Formula & Space group & Case & experiment & Method & Remark & Result \\
\hline
L10 NbIr & - & - & Young's modulus = 268 GPa (L1_0) & PBE+D3 & - & isotropic modulus of rigidity 118 GPa; Young's modulus of a randomly oriented polycrystal 311 GPa; aggregate Poisson's ratio 0.315; C$_{11}$ 472 GPa; C$_{12}$ 141 GPa; C$_{13}$ 206 GPa \\
zircon-type YAsO4 & I41/amd & - & - & PBE0 & - & computed minimum vertical gap between the valence and conduction bands 6.94 eV \\
orthorhombic EuMnO$_{3}$ & - & - & a = 5.866, b = 7.448, c = 5.34 Å (diffraction, on the paper's own axes) & PBE0 & - & a-axis lattice constant 5.907 Å; cell parameter along the b axis 7.394 Å; c-axis lattice parameter 5.363 Å \\
Bi$_{2}$MnTe$_{4}$ & R-3m & - & - & HSEsol & - & formation energy -0.37 eV atom⁻¹ \\
CaTe$_{2}$O$_{5}$ & P2$_{1}$/c & - & - & HSE06, corrected for spin-orbit coupling & - & computed VBM–CBM gap 4.84 eV \\
orthorhombic SrHfO$_{3}$ & Pnma & - & - & r2SCAN meta-GGA & - & E$_{coh}$ 7.00 eV atom⁻¹ \\
AlH3 & R-3c & - & optical gap = 3.72 eV (powder, UV-vis diffuse reflectance absorption edge) & r2SCANh & - & computed VBM–CBM gap 3.67 eV \\
tetragonal TiBe$_{12}$ & - & - & shear modulus = 128 GPa (D2b), Young's modulus = 282 GPa (D2b), Poisson's ratio = 0.099 (D2b) & revPBE+D3 & - & isotropic modulus of rigidity 168 GPa; Young's modulus of a randomly oriented polycrystal 363 GPa; aggregate Poisson's ratio 0.0825; C$_{11}$ 428 GPa; C$_{12}$ -12.7 GPa; C$_{13}$ 29.8 GPa \\
BiPS$_{4}$ & Ibca & - & a = 10.601, b = 11.112, c = 19.661 Å (diffraction, on the paper's own axes) & DFT (PBEsol) & - & a-axis lattice constant 10.864 Å; cell parameter along the b axis 10.686 Å; c-axis lattice parameter 19.181 Å \\
KInSe2 & C2/c & - & volume = 31.17 Å³/atom (diffraction) & MS2 & - & volume per atom 32.1 Å³/atom \\
FeB-type HfSi & Pnma & - & formation enthalpy = -34 kcal/mol, or -0.737 eV/atom (298 K, listed as formation energy) & optB86b-vdW & - & formation energy -0.81 eV atom⁻¹ \\
L12 TiRh$_{3}$ & - & - & a = 3.821 Å (AuCu3 type) & SCAN & - & a-axis lattice constant 3.806 Å \\
RhSi & P2$_{1}$/c & - & a = 4.589, b = 4.573, c = 5.524 Å (powder, on the paper's own axes) & MS2 & - & a-axis lattice constant 4.579 Å; cell parameter along the b axis 4.575 Å; c-axis lattice parameter 5.520 Å; β 116.22 degrees \\
NdPO4 & P21/c & - & static permittivity = 10.3 (ceramic, microwave frequency) & HSEsol & - & ε(0) 10.4 \\
chalcopyrite CdSiAs$_{2}$ & - & r2SCAN-optimized structure & electronic permittivity = 11.6 (in the basal plane) & HSE06 hybrid DFT & on the structure from r²SCAN & electronic part of the relative permittivity (ε$_{el}$) 10.6 \\
NaYbS$_{2}$ & R-3m & - & - & optB88-vdW & - & formation energy -1.73 eV atom⁻¹ \\